rhombohedral CdGa4Bi4Te (space group R3m), +1.5% biaxial strain in the (11-20) plane
functional: PET-OMat-S+D3(BJ) (machine-learned potential)
lowest ω_opt(Γ) (< 0 if imaginary): 20.12 cm⁻¹

monoclinic OsHBr6 (space group C2/m)
functional: r²SCAN+D3(BJ)
hole conductivity effective mass (directional harmonic mean): 1.649 m₀
largest atomic spin magnetic moment: 1.666 Bohr magnetons

tetragonal Hf2Ge (space group I4/mcm), -0.5% uniaxial strain along [110]
functional: optB88-vdW
calculated band gap: 0.00 eV
lab value: unstrained Hf2Ge (I4/mcm): band gap 0 eV (metallic, no gap)

tetragonal CaPdAlSi2 (space group I-4m2), +2.4% biaxial strain in the (100) plane
functional: LDA
density of states N(E) averaged over approximately EF ± 0.2 eV: 0.225 states/eV per atom